Calculated properties

r²SCAN predicts that the (100) surface of GeS2 in Fdd2 (9.2 Å film) has a γ_surf of 0.5 J/m2.

DFT-LDA predicts that the point defect Rh(Co) in tetragonal Zr4CoP in No. 124 (substituted fraction x = 1/4) has an average DOS within approximately ±0.4 eV of the Fermi level of 0.993 states/eV per atom.

HSE predicts that a neutral F vacancy in Tl2TiFCl4 in P4/mmm (32-atom cell, from the pure elements) (remark: doubtful: it includes the strain energy of another functional's geometry) has an E_form of 6.2 eV.

DFT-LDA gives a neutral Cu interstitial in MgIn2Se4 in P-42m (28-atom cell, from the pure elements) (remark: doubtful: it includes the strain energy of another functional's geometry) an E_form of 0.8 eV.

HSE predicts that the point defect B(C) (next to 3 Ta and 3 Zr) in monoclinic Zr2Ta2WC5 in No. 12 (substituted fraction x = 1/15) has an average DOS within approximately ±0.4 eV of the Fermi level of 0.210 states/eV per atom.

r²SCAN predicts that the point defect Al(Zn) in chalcopyrite ZnGeSb2 (substituted fraction x = 1/8) has a theoretical highest occupied to lowest unoccupied eigenvalue gap of 0.000 eV.

DFT-LDA gives tetragonal In2AlNAs2(100) in No. 119 (film thickness 5.9 Å) an E_vac − E_CBM of 4.8 eV.

r²SCAN+D3(BJ) predicts that the neutral point defect V(F) (12-fold site) in beta-Na2ThF6 (27-atom host supercell, chemical potentials taken from the elemental phases) has an E_form of 6.8 eV.

optB88-vdW predicts that the neutral point defect He(i) in trigonal Pd2SnSe3 in No. 147 (36-atom host supercell, chemical potentials taken from the elemental phases) (remark: doubtful: it includes the strain energy of another functional's geometry) has an E_form of 0.9 eV.

In experiments on BaMgPF (P4/nmm), a = 4.31, c = 9.503 Å (LaOAgS-type (1111) tetragonal, 293 K, powder XRD). r²SCAN gives tetragonal BaMgPF in No. 129 a lattice parameter along the a axis of 4.319 angstrom and a c-axis length of 9.519 angstrom.

OFR2 predicts that the point defect Pb(Mo) (14-fold site) in orthorhombic Mo4Cr3 in No. 65 (substituted fraction x = 1/16) (remark: doubtful: it includes the strain energy of another functional's geometry) has a ΔE_sub of 2.0 eV.

MS-PBEl gives the (11-20) surface of Nb2Ru in P-3m1 (6.7 Å film) (remark: doubtful) an average DOS within approximately ±0.2 eV of the Fermi level of 0.863 states/eV per atom.

HSE06+D3(BJ) gives monoclinic PdZrMoSe6 in No. 8 (remark: doubtful: it includes the strain energy of another functional's geometry) an E_form of -0.7 eV per atom.

HISS predicts that hexagonal Mg2Cu3P in No. 194 has an average DOS within approximately ±0.4 eV of the Fermi level of 0.134 states/eV per atom.

vdW-DF2 predicts that In2Ga3N3As2 in Cm has an average DOS within approximately ±0.2 eV of the Fermi level of 0.081 states/eV per atom.

optB88-vdW gives the point defect Pd(Hf) in rock-salt HfC (Pd doping level: 12.5%) an average DOS within approximately ±0.4 eV of the Fermi level of 0.164 states/eV per atom.